Calculated properties

Q: What does r2SCAN give for trigonal BeCdPH in P3m1?
A: The mean atomic volume is 13.5 Å^3/atom.

Q: What does r2SCAN give for tetragonal NiAu₂ScB in P4/mmm?
A: The mean atomic volume is 15.1 Å^3/atom.

Task: estimate the PBEsol result for orthorhombic BiAuKRb in Ama2.
Answer: mean atomic volume 36.3 Å^3/atom

Q: What does r2SCAN+D3(BJ) give for WC-type NbN in P-6m2 (-1% uniaxial strain along [11-20])?
A: The mean atomic volume is 10.7 Å^3/atom.
In experiments on unstrained NbN (P-6m2), the volume is 10.44 Å³/atom (diffraction).

Task: estimate the r2SCAN result for rhombohedral Sr₄SSe₃ in R3̄m.
Answer: mean atomic volume 30.0 Å^3/atom

Task: estimate the vdW-DF3-opt1 result for rhombohedral Nb₃Ta₂TiC₃ in R3.
Answer: mean atomic volume 13.6 Å^3/atom

Task: estimate the HSE06 result for tetragonal Mo₅Sc in P4/mmm.
Answer: mean atomic volume 16.3 Å^3/atom

Task: estimate the mBEEF result for Ti₂CSi MAX phase.
Answer: mean atomic volume 12.7 Å^3/atom

Q: What does TPSS give for tetragonal MgCuCaSi₂ in I4̄m2?
A: The mean atomic volume is 18.5 Å^3/atom.

Q: What does r2SCAN give for orthorhombic Ga₂BaSe₂Te₂ in Cccm?
A: The mean atomic volume is 33.1 Å^3/atom.

Q: What does SevenNet-l3i5 (machine-learned potential) give for trigonal Al₂CaSiGeO₈ in P3?
A: The mean atomic volume is 13.7 Å^3/atom.

Task: estimate the HSE06 result for tetragonal PbMg₂GeSb₄ in I4̄.
Answer: mean atomic volume 33.7 Å^3/atom